Simulation summary

Compound, Symmetry, Case, Method, Computed band gap [eV], measured
intermetallic MgNi2Ga, "P4/mmm, no. 123", -, DFT-PBEsol, 0.00, -
palladium copper arsenide (Pd7CuAs2), "I4/mmm, no. 139", "(100)-oriented surface, thickness t = 5.9 Å", HSEsol, 0.00, -
nickel tungsten phosphide (NiWP2), "P63/mmc, no. 194", -, DFT-HSE06, 0.00, -
BiNa3Sb2Sr3, "P-62m, no. 189", "(10-10)-oriented surface, thickness t = 7.1 Å", HSEsol+SOC, 0.52, -
Mg6Se4TeS, Cm, -, DFT-HSE06, 2.78, -
Al5NAs4, Cm, "(010) surface, 7.7 Å film", WC, 1.26, -
intermetallic CrFe2Al, "P4/mmm, no. 123", "(110)-oriented surface, thickness t = 7.8 Å", PBEsol+DMFT, 0.00, -
titanium niobium germanide (Ti2NbGe6), "C222, no. 21", "(001)-oriented surface, thickness t = 20.2 Å", HSEsol, 0.00, -
ordered In0.7Ga0.1Al0.2P0.6As0.4, "C2, no. 5", -, DFT-HSE06, 1.49, -
SrCa2In2Ge, Cmcm, "(010) surface, 5.8 Å film", HISS, 0.00, -
CuInSSe, "P1, no. 1", -, DFT-HSE06, 0.41, "CuInSSe (I-42d): band gap 1.25 eV (powder, diffuse reflectance)"
Gd2AgZn, P4/mmm, -, PBEsol+U+SOC, 0.00, -
CCr3N, "Cmcm, no. 63", "(110)-oriented surface, thickness t = 5.3 Å", HISS, 0.00, -
tantalum selenide (TaSe2), "R-3m, no. 166", -, rVV10, 0.00, "TaSe2 (phase not stated): band gap 0 eV (a metal, no gap)"
Li4Os4Pb3SnV4, "P-43m, no. 215", -, DFT-HSE06, 0.70, -
intermetallic HfZr2Ag, "P4/mmm, no. 123", -, vdW-DF-cx, 0.00, -